ordered W₀.₅Mo₀.₅Te₂ (P3̄m1, no. 164), under biaxial strain of +1.6% in the (0001) plane, other dimensions fixed / DFT (LDA) / hole effective mass (harmonic mean over directions): 1.388 m0
Li₃AsO₄ (Pmn2₁, no. 31), under biaxial strain of +1.5% in the (001) plane, other dimensions fixed / DFT-PBE / hole effective mass (harmonic mean over directions): 3.073 m0 / strain energy Es: 1.904 meV/atom / mean in-plane normal stress in the tension-positive convention: 2.250 GPa
zinc-blende CuCl (F4̄3m, no. 216) / GFN1-xTB (tight binding) / hole effective mass (harmonic mean over directions): 2.404 m0; vs measured: hole mass = 2 m_e (experimental value from a literature table)
Hf₂PbBaO₆ (P4/mmm, no. 123), under biaxial strain of -3% in the (001) plane, other dimensions fixed / DFT (LDA) (remark: doubtful) / hole effective mass (harmonic mean over directions): 1.432 m0
LiInH₂F₂ (R3m, no. 160), under 6 GPa / DFT-PBEsol / hole effective mass (harmonic mean over directions): 0.731 m0
ordered Cd₀.₅Zn₀.₅SnO₃ (R3, no. 146), +1.5% axial strain in the [0001] direction / DFT-PBEsol / hole effective mass (harmonic mean over directions): 2.387 m0 / strain energy Es: 1.104 meV/atom / applied uniaxial stress (σ > 0 for tension): 2.123 GPa
TaAlO₄ (C2/m, no. 12), (001) in-plane biaxial strain of -3% / DFT-PBEsol (remark: doubtful) / hole effective mass (harmonic mean over directions): 2.401 m0
AgKO (I4/mmm, no. 139), under +3% shear between [110] and [001] / DFT (r2SCAN) (remark: doubtful) / hole effective mass (harmonic mean over directions): 3.249 m0
CuI (P3m1, no. 156), (0001) in-plane biaxial strain of +1% / PBE+D3(BJ) / hole effective mass (harmonic mean over directions): 0.656 m0 / strain energy Es: 1.196 meV/atom / mean in-plane normal stress in the tension-positive convention: 0.767 GPa; vs measured: unstrained CuI (γ, F-43m): hole mass = 1.4 m_e
NaMg4LaP4 (P2/m) / BLYP+D3 / hole effective mass (harmonic mean over directions): 0.373 m0
LiNbO3-type TaLiO₃, uniaxial [112̄0] strain of +1%, laterally clamped / DFT-PBEsol (remark: doubtful) / hole effective mass (harmonic mean over directions): 2.198 m0
wurtzite AlN (P63mc) / BLYP / hole effective mass (harmonic mean over directions): 0.715 m0
Al₂BiScO₆ (I4̄2m, no. 121) / DFT-PBEsol / hole effective mass (harmonic mean over directions): 1.022 m0
CuPt-ordered In₀.₅Ga₀.₅P, (0001) in-plane biaxial strain of +1.5% / DFT-PBEsol / hole effective mass (harmonic mean over directions): 0.163 m0 / strain energy Es: 4.714 meV/atom / mean in-plane normal stress in the tension-positive convention: 2.227 GPa
B₂NP (Amm2, no. 38), under 1 GPa / r²SCAN+D3(BJ) (remark: doubtful) / hole effective mass (harmonic mean over directions): 0.449 m0
CuBiF4 (R-3m) / DFT-PBE (remark: doubtful) / hole effective mass (harmonic mean over directions): 7.153 m0
SnZrSrBaO₆ (P4₂/mmc, no. 131) / DFT-PBEsol (remark: doubtful) / hole effective mass (harmonic mean over directions): 1.157 m0
Pb₂SiO₄ (I4/mmm, no. 139) / DFT-PBE / hole effective mass (harmonic mean over directions): 0.890 m0
ScGe₂SbSe₅ (P3m1, no. 156) / SCAN / hole effective mass (harmonic mean over directions): 0.505 m0
ordered W₀.₅Mo₀.₅S₂, isolated sheet / DFT-PBEsol / hole effective mass (harmonic mean over directions): 0.489 m0
Hf₃Se₂S₄ (P1̄, no. 2) / WC / hole effective mass (harmonic mean over directions): 0.702 m0
Hf₂BiKS₆ (P4/mmm, no. 123) / DFT-PBE (remark: doubtful: the gap is so narrow that the bands may be inverted) / hole effective mass (harmonic mean over directions): 0.634 m0
Si₂GeO₆ (C222, no. 21), uniaxial [100] strain of +2%, laterally clamped / DFT-PBEsol (remark: doubtful) / hole effective mass (harmonic mean over directions): 2.829 m0 / strain energy Es: 3.069 meV/atom
SnK₂F₆ (P3̄, no. 147) / optB88-vdW (remark: doubtful) / hole effective mass (harmonic mean over directions): 4.787 m0
Hf₃Sr₂BaO₉ (P4/mmm, no. 123) / optB88-vdW (remark: doubtful) / hole effective mass (harmonic mean over directions): 1.289 m0
ScAlO3 perovskite (Pnma), -1.5% uniaxial strain along [001] / DFT-PBEsol (remark: doubtful: the differences between the cells may be largely numerical noise or rounding) / hole effective mass (harmonic mean over directions): 1.070 m0
ordered Mg₀.₇₅Zn₀.₂₅O (Pm3̄m, no. 221), under +2.25% shear between [001] and [110] / DFT (r2SCAN) (remark: doubtful) / hole effective mass (harmonic mean over directions): 0.945 m0
cubic BaTiO3 (Pm-3m), +2% uniaxial strain along [111], other dimensions held / DFT-PBE (remark: doubtful) / hole effective mass (harmonic mean over directions): 1.176 m0
Al₂GaSc₃N₆ (Amm2, no. 38), (100) in-plane biaxial strain of +1.2% / DFT-PBEsol / hole effective mass (harmonic mean over directions): 0.413 m0 / strain energy Es: 3.433 meV/atom / mean in-plane normal stress in the tension-positive convention: 4.015 GPa
SnZnCdO₄ (Pmma, no. 51), (001) in-plane biaxial strain of -0.8% / DFT-PBE (remark: doubtful) / hole effective mass (harmonic mean over directions): 3.106 m0
rutile TiO₂, under biaxial strain of -3% in the (001) plane, other dimensions fixed / DFT (r2SCAN) / hole effective mass (harmonic mean over directions): 1.769 m0 / strain energy Es: 32.90 meV/atom / mean in-plane normal stress in the tension-positive convention: -17.53 GPa; vs measured: unstrained TiO2 (anatase, I41/amd): hole mass = 0.8 m_e (298 K)
ordered Ge₀.₅Si₂.₅N₄ (Pm, no. 6), under biaxial strain of +1.5% in the (001) plane, other dimensions fixed / GFN1-xTB (tight binding) / hole effective mass (harmonic mean over directions): 1.856 m0 / strain energy Es: 6.754 meV/atom / mean in-plane normal stress in the tension-positive convention: 6.045 GPa